Within r2SCAN meta-GGA, Si2CGe (P63mc) is found to have a lattice parameter a of 3.459 angstrom, a unit-cell parameter c of 11.76 angstrom, a density ρ of 3.838 g/cc and an average nearest-neighbor distance ⟨d_NN⟩ of 2.041 angstrom.
AgAuSn8 intermetallic (C222) (ε_biax = -1% in the (100) plane) was studied in r2SCAN meta-GGA, where its lattice parameter a equals 6.546 angstrom, its unit-cell edge length b equals 12.03 angstrom, its unit-cell parameter c equals 6.447 angstrom, its density ρ equals 8.206 g/cc, its average nearest-neighbor distance ⟨d_NN⟩ equals 2.891 angstrom and its shortest bond length from Au to its first coordination sphere equals 2.886 angstrom.
Within r2SCAN meta-GGA, MgZnSeS (P1) (ε_biax = +2.4% in the (001) plane) is found to have a lattice parameter a of 3.940 angstrom, a unit-cell edge length b of 6.382 angstrom, a unit-cell parameter c of 7.463 angstrom, a density ρ of 3.650 g/cc, an average nearest-neighbor distance ⟨d_NN⟩ of 2.421 angstrom and a shortest bond length from S to its first coordination sphere of 2.322 angstrom.
Within r2SCAN meta-GGA, barium strontium magnesium arsenide (BaSrMgAs2) (Cmc21) (P = 2 GPa) is found to have a lattice parameter a of 4.498 angstrom, a unit-cell edge length b of 17.37 angstrom, a unit-cell parameter c of 7.471 angstrom, a density ρ of 4.542 g/cc, an average nearest-neighbor distance ⟨d_NN⟩ of 2.868 angstrom and a shortest bond length from Sr to its first coordination sphere of 3.030 angstrom.
Within r2SCAN meta-GGA, D019 MoIr3 is found to have a lattice parameter a of 5.503 angstrom, a unit-cell parameter c of 4.387 angstrom, a density ρ of 19.41 g/cc, an average nearest-neighbor distance ⟨d_NN⟩ of 2.707 angstrom, a shortest bond length from Mo to its first coordination sphere of 2.710 angstrom and a distance from molybdenum to the furthest atom in its first coordination sphere of 2.752 angstrom. Experiment gives it a = 5.487, c = 4.385 Å (MgCd3 type).
Within DFT (PBEsol), Ag3SbO4 (P-43n) is found to have a lattice parameter a of 6.204 angstrom, a density ρ of 7.083 g/cc, an average nearest-neighbor distance ⟨d_NN⟩ of 2.072 angstrom and a mean nearest-neighbour (NN) distance of silver for a coordination number of 4 of 2.323 angstrom.
silver oxide (Ag2O3) (Fdd2) was studied in r2SCAN meta-GGA, where its lattice parameter a equals 10.49 angstrom, its unit-cell edge length b equals 12.90 angstrom, its unit-cell parameter c equals 3.695 angstrom, its density ρ equals 7.002 g/cc and its average nearest-neighbor distance ⟨d_NN⟩ equals 1.982 angstrom. Experiment gives it a = 10.49, b = 12.869, c = 3.664 Å (diffraction, on the paper's own axes) and a density of 7.084 g/cm³.
Within r2SCAN meta-GGA, monoclinic BaCO3 (P21/m) is found to have a lattice parameter a of 4.553 angstrom, a unit-cell edge length b of 5.298 angstrom, a unit-cell parameter c of 6.883 angstrom, a density ρ of 4.176 g/cc, an average nearest-neighbor distance ⟨d_NN⟩ of 1.572 angstrom and an interaxial angle β in the conventional cell of 109.1 degrees. When BaCO3 (witherite, Pnma) is measured, the density is 4.308 g/cm³ (calculated from unit cell).